intermetallic TaCo4Au (No. 216) by MACE-MPA-0 (machine-learned potential) -> min. optical phonon freq. at Γ (imag. as negative) 92.67 cm-1
Kr (Fm-3m) by QSGW -> onset energy of strong light absorption (abs. coeff. 10/μm) 12.73 eV, reflectance R at λ = 589 nm 2.249 %, refractive index at a wavelength of 589 nm 1.353, absorption index k at 589 nm 0.000, refractive index at a wavelength of 193 nm 1.393, absorption index k at 193 nm 0.000; vs experiment: Kr (solid, Fm-3m): refractive index = 1.367 (at 589 nm, 67 K)
intermetallic Ru3ZnSn2 (No. 123), 9 GPa by DFT (r2SCAN) -> average volume per atom 15 Å3/atom
InGa2BSb4 (No. 160) by DFT (PBEsol) -> average volume per atom 27 Å3/atom
InN (indium(III) nitride) (No. 160) by MACE-MPA-0 (machine-learned potential) -> average volume per atom 16 Å3/atom; vs experiment: InN (P63mc): volume = 15.39 Å³/atom (diffraction)
RbClF6 (R-3m) by DFT (r2SCAN) -> average volume per atom 16 Å3/atom
BaCaHf2O6 (barium calcium hafnium oxide) (No. 38) by mBJ (remark: doubtful) -> hole effective mass (harmonic mean over directions) 1.971 m₀
MnFeS2 (manganese iron sulfide) (No. 115), -1% equibiaxial strain in (001) by rev-vdW-DF2 (remark: not the ground state; doubtful) -> lattice parameter along the a axis 3.623 angstrom, length of lattice vector c 5.120 angstrom, D_calc 4.322 g/cm3, mean nearest-neighbour (NN) spacing 2.224 angstrom, minimum first-shell distance around Fe 2.224 angstrom, longest Fe–neighbour distance in the first coordination sphere 2.224 angstrom
InSb (indium(III) antimonide) (No. 194), 1 GPa by DFT-LDA (remark: doubtful: it includes the strain energy of another functional's geometry) -> enthalpy relative to the rock-salt phase 34.08 meV per atom
intermetallic AuIn2Bi (No. 160) by DFT-LDA (remark: doubtful: it includes the strain energy of another functional's geometry) -> heat of formation -0.1 eV/atom
Ga2TeSe4 (No. 87), +2% axial strain in the [001] direction by hybrid DFT (HSE06) -> average volume per atom 27 Å3/atom
intermetallic PtNi2Pb4 (No. 166) by SevenNet-l3i5 (machine-learned potential) -> average volume per atom 22 Å3/atom